First-principles data

PdScSi [No. 187], (11-20) face, t_film = 6.3 Å / HSE / computed band gap 0.0 eV; vs experimental value: bulk PdScSi (Pnma): band gap 0 eV (a metal, no gap)
Al4InP2Sb3 [No. 8] / optB88-vdW (remark: doubtful: it includes the strain energy of another functional's geometry) / formation energy -0.4 eV per atom
AlTaTiC [No. 187], Ta_{Al}^0 defect (next to 6 Al and 6 Ta), 32-atom cell, chemical potentials of the pure elements / MACE-MPA-0 (machine-learned potential) / formation energy 1.0 eV
AgPt6Zr [No. 123], Zn_{Pt} defect (next to 4 Ag and 8 Pt), dopant: Zn, 16.7% / HSE / density of states within about 0.4 eV of the Fermi level 0.261 states/eV per atom
Rh6ZrSc [No. 123] / GGA-PBEsol / density of states within about 0.4 eV of the Fermi level 0.929 states/eV per atom
Cu3Ca2SrO6 [No. 12] / HSE / density of states within about 0.4 eV of the Fermi level 0.146 states/eV per atom / highest zone-centre vibration of the computed cell 564.8 cm⁻¹ / energy of mixing from SrCuO2 and CaCuO2 in the P4/mmm structure 8.661 meV/atom
BiYK2S4 [No. 10], V_{Y}^0 defect, 32-atom cell, chemical potentials of the pure elements / GGA-PBEsol / formation energy 9.6 eV
CrTi2 [No. 139], (101) face, t_film = 11.6 Å / r²SCAN / work function 3.5 eV
CoSr2O2Cl2 [No. 139], Cu_{Co} defect, 1/5 substitution / WC / density of states within about 0.4 eV of the Fermi level 0.368 states/eV per atom / spin polarisation near the Fermi level -76.54 % / net spin moment of the cell 10 μB / largest spin moment on one atom 2.202 μB
MoWS2Te2 [No. 160], Sb_{Mo} defect, 1/4 substitution / HSE (remark: doubtful: the moment doesn't fit the electron count, so bands are partly filled on this k-mesh) / computed gap between filled and empty levels 0.000 eV / net spin moment of the cell 1.5 μB / largest spin moment on one atom 0.196 μB
CuTi4Te8 [No. 216] / HSE / volume 27 Å³ per atom
InAgCs2Cl6 [No. 139], Te_{Cl} defect, 1/18 substitution / r²SCAN / net spin moment of the cell 1 μB / largest spin moment on one atom 0.539 μB
CrCaF6 [No. 148], V_{F}^0 defect, supercell of 32 atoms / r2SCAN+rVV10 / net spin moment of the cell 9 μB / largest spin moment on one atom 2.240 μB
Ta3MgB8 [No. 191], H_{i}^0 defect, 48-atom cell, chemical potentials of the pure elements / OFR2 (remark: doubtful: it includes the strain energy of another functional's geometry) / formation energy 1.0 eV
Zr3RuRh2 [P-3m1], (10-10) surface, 8.0 Å film / GGA-PBEsol / work function 3.7 eV
Pt10GeSi4 [C2/m], (110) surface, 10.7 Å film / r2SCAN+SOC (remark: doubtful: it includes the strain energy of another functional's geometry) / surface energy 2.0 J/m²